Simulation summary

According to HSE06 hybrid DFT, Al₅Co₄Mo in P4/mmm, no. 123 has a N(E) within ~0.2 eV of EF of 0.195 states/eV per atom.
At the WC level, Cu₆IrNi in P4/mmm, no. 123 (+2% biaxial strain in the (001) plane) shows a N(E) within ~0.2 eV of EF of 0.665 states/eV per atom.
According to r2SCAN meta-GGA, UPS in I4/mmm has a N(E) within ~0.2 eV of EF of 0.929 states/eV per atom, a DOS spin polarization near EF of 71.61 % and a largest local magnetic moment (spin contribution) of 2.081 Bohr magnetons. Measurements on UPS (ZrSiS type, P4/nmm) find an ordered moment of 1.6 μB (for U).
According to WC, NiTa₃V₂ in Cmmm, no. 65 has a N(E) within ~0.2 eV of EF of 1.159 states/eV per atom.
At the rMS-RPBEl level, Pt2Si in I4/mmm (-2% uniaxial strain along [110]) shows a N(E) within ~0.2 eV of EF of 0.240 states/eV per atom, an average band velocity magnitude at EF of 11.01 10⁵ m/s, a strain energy per atom of 7.390 meV/atom and a uniaxial stress (tension positive) of -7.780 GPa.
At the rev-vdW-DF2 level, 6R-S₂Ta (-2.4% uniaxial strain along [1-100]) shows a N(E) within ~0.2 eV of EF of 0.563 states/eV per atom, a strain energy per atom of 6.466 meV/atom and a uniaxial stress (tension positive) of -4.426 GPa.
According to DFT (PBEsol), Hf₃N₂Ta₂Zr₃ in Fmmm, no. 69 (on the lattice of Zr3Ti3Ta2N2) has a N(E) within ~0.2 eV of EF of 0.627 states/eV per atom.
At the GAM level, BaBiY in I4/mmm, no. 139 shows a N(E) within ~0.2 eV of EF of 1.486 states/eV per atom.
According to MS2, FeO₆Pb₂Ta in P4/mmm, no. 123 (remark: not the ground state) has a N(E) within ~0.2 eV of EF of 0.127 states/eV per atom, a DOS spin polarization near EF of -84.89 % and a largest local magnetic moment (spin contribution) of 0.846 Bohr magnetons. Experimentally, FeO6Pb2Ta (alloy, R3m) has an ordered moment of 3.08 μB (for Fe, 10 K, neutron powder diffraction).
According to TASK, H₆InSb in Fm3̄m, no. 225 has a N(E) within ~0.2 eV of EF of 0.106 states/eV per atom.
At the SCAN+rVV10 level, Co3Ni in P63/mmc (remark: doubtful: the average over energy may be far from the value at the Fermi level itself, and can even change the other way) shows a N(E) within ~0.2 eV of EF of 0.534 states/eV per atom.
At the DFT (PBEsol) level, AuSn₂Sr in Cmcm, no. 63 (-1% uniaxial strain along [100]) shows a N(E) within ~0.2 eV of EF of 0.345 states/eV per atom, a strain energy per atom of 0.396 meV/atom and a uniaxial stress (tension positive) of -0.341 GPa.
At the DFT (PBEsol) level, Mn4SSe3 in Amm2 (remark: not the ground state) shows a N(E) within ~0.2 eV of EF of 0.555 states/eV per atom, a DOS spin polarization near EF of -43.11 % and a largest local magnetic moment (spin contribution) of 4.278 Bohr magnetons.
According to DFT (PBEsol), Mn3Sn in Fm-3m (-1.5% uniaxial strain along [001]) (remark: not the ground state) has a N(E) within ~0.2 eV of EF of 1.260 states/eV per atom, an average band velocity magnitude at EF of 1.492 10⁵ m/s, a DOS spin polarization near EF of 23.45 %, a largest local magnetic moment (spin contribution) of 2.547 Bohr magnetons, a magnetocrystalline anisotropy per atom (positive favours an easy axis over an easy plane) of -0.064 meV/atom and a magnetocrystalline anisotropy energy density (positive for an easy axis) of -0.754 MJ/m³. Experimentally, unstrained Mn3Sn (P63/mmc) has an ordered moment of 2.54 μB (single crystal, for Mn, single-crystal neutron diffraction at 300 K).
At the v2-sregTM level, L10 NiPt in P4/mmm shows a N(E) within ~0.2 eV of EF of 1.044 states/eV per atom, an average band velocity magnitude at EF of 3.973 10⁵ m/s, a DOS spin polarization near EF of -52.32 % and a largest local magnetic moment (spin contribution) of 0.762 Bohr magnetons. When Ni0.5Pt0.5 (alloy, Fm-3m) is measured, the ordered moment is 0.28 μB (for Ni, magnetic diffuse neutron scattering).
At the AM05 level, GeSn in F4̄3m, no. 216 shows a N(E) within ~0.2 eV of EF of 0.043 states/eV per atom, an arithmetic mean of the Voigt and Reuss shear moduli of 31.07 GPa, an E_Hill of 77.41 GPa, a single-crystal elastic constant C11 of 80.78 GPa, a single-crystal elastic constant C12 of 35.76 GPa and a single-crystal elastic constant C44 of 38.55 GPa.
According to DFT (PBEsol), CrCo3 in P63/mmc has a N(E) within ~0.2 eV of EF of 1.181 states/eV per atom.
At the DFT (PBEsol) level, AlCa₄CdPd₄ in Pmmm, no. 47 (remark: doubtful) shows a N(E) within ~0.2 eV of EF of 0.395 states/eV per atom.
According to r2SCAN meta-GGA, Al₈Ir in I4/mmm, no. 139 has a N(E) within ~0.2 eV of EF of 0.417 states/eV per atom.
According to DFT (PBEsol), MnAg3 in P4/nmm has a N(E) within ~0.2 eV of EF of 0.464 states/eV per atom, a DOS spin polarization near EF of 0.73 % and a largest local magnetic moment (spin contribution) of 3.195 Bohr magnetons.
According to PBEsol+U+SOC, CmS₂ in Fm3̄m, no. 225 has a N(E) within ~0.2 eV of EF of 0.711 states/eV per atom, a largest local magnetic moment (spin contribution) of 6.499 Bohr magnetons and a maximum absolute m_orb over all atomic sites of 0.050 Bohr magnetons.
According to HISS+SOC, AgAl in P2₁3, no. 198 has a N(E) within ~0.2 eV of EF of 0.173 states/eV per atom.
At the r2SCAN+SOC level, LaPt2Al2 in P4/nmm shows a N(E) within ~0.2 eV of EF of 0.671 states/eV per atom.
At the r2SCAN meta-GGA level, GaGePt₆ in I4̄2m, no. 121 (-0.8% biaxial strain in the (001) plane) shows a N(E) within ~0.2 eV of EF of 0.537 states/eV per atom, a strain energy per atom of 1.333 meV/atom and an average in-plane stress (tensile positive) of -1.805 GPa.
According to LAK, Ge₂Mn₅Ti in P4̄m2, no. 115 (at 12 GPa) (remark: doubtful) has a N(E) within ~0.2 eV of EF of 0.869 states/eV per atom, a DOS spin polarization near EF of -12.83 % and a largest local magnetic moment (spin contribution) of 2.535 Bohr magnetons.
At the OFR2 level, SSnZn in Cmcm, no. 63 (at 1 GPa) shows a N(E) within ~0.2 eV of EF of 0.253 states/eV per atom.
At the HSE06 hybrid DFT level, TiSnS2Se2 in C2/m (+1.6% biaxial strain in the (100) plane) shows a N(E) within ~0.2 eV of EF of 0.111 states/eV per atom.
According to AM05, AsC₂GaMn₄ in P6̄m2, no. 187 (spins ferromagnetic) has a N(E) within ~0.2 eV of EF of 0.622 states/eV per atom, a DOS spin polarization near EF of -23.35 % and a largest local magnetic moment (spin contribution) of 1.751 Bohr magnetons.
At the DFT-LDA level, W2RuAl3 in R-3m shows a N(E) within ~0.2 eV of EF of 0.517 states/eV per atom.
According to DFT (PBEsol), C₃Ti₂V₂ in R3m, no. 160 (at 12 GPa) has a N(E) within ~0.2 eV of EF of 0.460 states/eV per atom.
According to vdW-DF2, Ta6NiAs2 in P-62m has a N(E) within ~0.2 eV of EF of 0.792 states/eV per atom.
According to r2SCAN+rVV10, CaOsPtSi₂ in I4̄m2, no. 119 has a N(E) within ~0.2 eV of EF of 0.282 states/eV per atom.